Computed values

compound	symmetry	measured	functional	remark	calculated band gap [eV]
K3NpSb2Te6	C2/m	-	hybrid DFT (HSE06)	-	1.96
trigonal K3As2Br9	P-3m1, No. 164	-	hybrid DFT (HSE06)	-	2.41
monoclinic C6H10N3O11P2Tb	C2/c, No. 15	-	hybrid DFT (HSE06)	4f levels left out	4.92
tetragonal La2MoO6	I-42m, No. 121	band gap 3.65 eV (powder, absorption edge from reflection spectrum)	hybrid DFT (HSE06)	-	5.01
monoclinic Tl2CaF8	C2/m, No. 12	-	hybrid DFT (HSE06)	-	4.85
C6H4N2O6	P21/c	-	hybrid DFT (HSE06)	-	3.22
monoclinic Ba2Cu(PO4)2	C2/m, No. 12	-	r2SCAN+U	-	2.46
LiHfCoSn	F-43m	-	hybrid DFT (HSE06)	-	1.61
monoclinic LiBS2O8	Pc, No. 7	-	hybrid DFT (HSE06)	-	8.53
MnNb2Te6	C2/m	-	hybrid DFT (HSE06)	-	0.00
monoclinic K5AuBr4	C2/m, No. 12	-	hybrid DFT (HSE06)	-	4.00
tetragonal BaSr14La	P4/mmm, No. 123	-	DFT (r2SCAN)	-	0.00
rhombohedral K3Ag3Sb2	R-3m, No. 166	-	hybrid DFT (HSE06)	-	1.66
NbSeCl3	P2/c	-	hybrid DFT (HSE06)	-	1.81
tetragonal ZrCuGe	P4/nmm, No. 129	-	DFT (r2SCAN)	-	0.00
trigonal ordered Hg0.5Zn0.5CrO4	P-3m1, No. 164	-	hybrid DFT (HSE06)	-	3.10
PbCN2	Pnma	-	r2SCAN+rVV10	-	1.97
CuPt-ordered Ga2AsP	R3m	Ga2AsP (alloy, F-43m): band gap 2.0 eV (300 K)	GW (G₀W₀@r2SCAN)	-	2.04
Li3Tl2I5	C2/m	-	r2SCAN+rVV10	-	3.29
rhombohedral Y2SiSe	R-3m, No. 166	-	hybrid DFT (HSE06)	-	0.00
monoclinic Na2Tl2Cl7	C2/m, No. 12	-	hybrid DFT (HSE06)	-	0.00
cubic ZrRhZnAl	F-43m, No. 216	-	hybrid DFT (HSE06)	-	0.00
tetragonal Ba2NpSe2S2	I4/mmm, No. 139	-	r2SCAN+rVV10	-	1.12
Cu3PSe3S	Cm	-	hybrid DFT (HSE06)	-	1.13